| compound | space group | case | lab value | theory | remark | result |
|---|---|---|---|---|---|---|
| MnAg | R-3m | - | - | DFT-PBEsol | not the ground state | heat of formation 0.5 eV/atom |
| Mg4AlSb | R-3m | - | - | DFT-PBEsol | - | heat of formation -0.1 eV/atom |
| B20 NiSi | P213 | - | NiSi (Pnma): formation enthalpy -20.6 kcal/mol (298 K) | DFT-PBE | doubtful: it includes the strain energy of another functional's geometry | heat of formation -0.4 eV/atom |
| Zn3P2O8 | C2/c | - | - | DFT-PBE | - | minimum distance from P to its nearest neighbors 1.527 Å; maximum first-shell P–neighbour separation r_max 1.583 Å |
| WAs | I41md | - | - | DFT (LDA) | - | volume per atom 16 Å3/atom |
| FePdAgIn | F-43m | pressure: 4 GPa | - | DFT-PBE | - | Fermi-level density of states 0.616 states/eV per atom; average Fermi velocity 4.510 10⁵ m/s; DOS spin polarization near EF -45.91 %; maximum site-projected spin moment 3.064 μB |
| InAs | - | pressure: 4 GPa | InAs (F-43m) at ambient pressure: volume 27.79 Å³/atom (diffraction) | GFN1-xTB (tight binding) | - | volume per atom 26 Å3/atom |
| PtNi4 | R-3m | (0001) in-plane biaxial strain of +2% | - | EAM (force field) | - | volume per atom 12 Å3/atom |
| ordered Ga0.875Al0.125As | Cm | (100) in-plane biaxial strain of -2% | - | HSE06@PBE | - | theoretical direct band gap 1.113 eV |
| MgGeTe3 | Pm | (001) in-plane biaxial strain of -1.2% | - | rev-vdW-DF2 | - | volume per atom 30 Å3/atom |
| ordered MoSe0.5Te1.5 | P3m1 | (0001) in-plane biaxial strain of +0.75% | - | PBE+D3(BJ) | - | hole eff. mass (directional harmonic avg.) 1.366 m₀; E_strain 1.264 meV atom⁻¹; mean in-plane normal stress in the tension-positive convention 1.255 GPa |
| CaB2SnO6 | R-3 | - | - | MACE-MPA-0 (machine-learned potential) | - | heat of formation -2.6 eV/atom |